[LDA] Br2GaI (P63/mmc) (remark: doubtful: it relaxed to a cell whose proportions differ from the given one's by over 8%): theoretical smallest direct gap = 0.625 eV
[MACE-MPA-0 (machine-learned potential)] C3Ge2Si3Sn4 (P1): longitudinal speed of sound in a polycrystal = 4.817 km/s, transverse speed of sound in a polycrystal = 2.366 km/s, elastic Debye temperature = 293.6 K
[HSE06] Pt5InAl4 (P4/mmm): volume = 15.1 Å³/atom
[GFN1-xTB (tight binding)] PbTe2 (I4/mcm): volume = 27.7 Å³/atom
[PBEsol] Heusler Fe2MnSi, -1.6% (110) biaxial strain: theoretical band gap = 0.00 eV
[PBEsol] NiRh2W (I4/mmm): volume = 13.2 Å³/atom
[rMGGAC] CuAl2-type iron digermanide, at a pressure of 3 GPa: density of states within about 0.2 eV of the Fermi level = 0.371 states/eV per atom, spin polarisation near the Fermi level = -9.92 %, largest spin moment on one atom = 2.028 μB; vs lab value: FeGe2 (I4/mcm) at ambient pressure: ordered moment 1.2 μB (for Fe)
[MACE-MPA-0 (machine-learned potential)] CuHg2BSe4 (I-4) (remark: without LO-TO splitting): highest zone-center phonon frequency = 465 cm-1